LiZnN (space group No. 216); vdW-DF-C09; lowest ω_opt(Γ) (< 0 if imaginary): 397.6 1/cm
InAlP2 (space group No. 115); MACE-MPA-0+D3(BJ) (machine-learned potential); bulk modulus B0: 92 GPa
CaCoF4 (space group No. 15); PBE+U; cell volume per atom: 12.9 Å3/atom
Ta2O5 (space group No. 65), +1% isotropic strain within the (100) plane; DFT-PBEsol (remark: without LO-TO splitting); highest optical phonon frequency at Γ: 838 1/cm
AlInN2 (space group R-3m); PET-OMat-S (machine-learned potential); cell volume per atom: 10.7 Å3/atom
LiRhSc2 (space group No. 225); DFT-PBEsol; unit cell dimension a: 6.482 angstrom; crystal density: 4.872 g/cm^3; mean nearest-neighbour (NN) spacing: 2.807 angstrom
RbKLa2S4 (space group No. 12), using the RbKHo2S4 cell parameters; DFT-HSE06; calculated energy gap: 3.16 eV
SnSi2Ge3 (space group No. 44), [010] axis strained by -3%, remaining dimensions unchanged; DFT-HSE06; calculated Eg^dir: 1.077 eV
ScV2N2Br (space group No. 187); DFT-PBE; electronic DOS in a window of about ±0.2 eV centered on the Fermi energy: 0.761 states/eV per atom
HfZrSe4 (space group No. 12); PBE+D3(BJ); minimum first-shell coordination distance d_min of Zr: 2.685 angstrom; distance from Zr to its farthest first-shell neighbor: 2.686 angstrom
cubic perovskite PbSnO3; DFT-PBE; electron band mass: 0.23 m_0
AuAg3In (space group No. 160), +1.5% biaxial (0001) strain at constant perpendicular cell length; WC (remark: doubtful); electronic DOS in a window of about ±0.2 eV centered on the Fermi energy: 0.325 states/eV per atom
CsRbSnF6 (space group P3m1), +1% biaxial strain in the (10-10) plane; DFT-PBEsol; calculated energy gap: 5.40 eV
FeCoNi2 (space group Pmmm); SevenNet-0 (machine-learned potential); Hill shear modulus: 50.99 GPa; isotropic Young's modulus in the Voigt–Reuss–Hill (VRH) scheme: 136.7 GPa; polycrystalline Poisson's ratio ν (Hill average): 0.340; speed of sound (longitudinal, polycrystalline): 4.896 km s⁻¹; vt (polycrystal): 2.411 km s⁻¹; Debye temperature from elastic constants: 362.5 K
tetragonal ZrO2, -1.5% isotropic strain within the (001) plane; DFT-PBE; strain energy: 9.166 meV atom⁻¹; mean in-plane normal stress in the tension-positive convention: -8.250 GPa
KCuSeO6 (space group No. 149), at 12 GPa; mBJ; orientationally averaged effective hole mass (harmonic average): 3.810 m_0
VTe2, two-dimensional crystal; revPBE; electron work function: 4.42 eV
Se (space group No. 14), -0.5% isotropic strain within the (001) plane; r2SCAN+D3(BJ); unit cell dimension a: 9.242 angstrom; b lattice parameter: 8.083 angstrom; c-axis length: 12.97 angstrom; crystal density: 4.334 g/cm^3; mean nearest-neighbour (NN) spacing: 2.338 angstrom; minimum first-shell coordination distance d_min of Se: 2.335 angstrom [experiment: Se (P21/c): a = 9.041, b = 8.969, c = 14.517 Å (single crystal, 150 K, single-crystal X-ray diffraction, on the paper's own axes); unstrained Se (β, P21/c): density = 4.8 g/cm³]
W2TeO9 (space group No. 8); DFT-r2SCAN (remark: doubtful); orientationally averaged effective hole mass (harmonic average): 1.756 m_0
W2SSe3 (space group No. 156); MACE-MPA-0 (machine-learned potential) (remark: doubtful: it includes the strain energy of another functional's geometry); formation energy from the elements: -0.58 eV/atom
baddeleyite-type TiO2 (space group No. 14), +1.6% biaxial (001) strain at constant perpendicular cell length; DFT-PBE; strain energy: 6.553 meV atom⁻¹; mean in-plane normal stress in the tension-positive convention: 6.087 GPa
Ga3AlN2Sb2 (space group Pmm2); DFT-PBE; formation energy from the elements: -0.02 eV/atom
Sn3SiGe4 (space group P-43m); WC; cell volume per atom: 26.4 Å3/atom
LaPd3B (space group No. 221), at 4 GPa; DFT-PBEsol; electronic DOS in a window of about ±0.2 eV centered on the Fermi energy: 0.887 states/eV per atom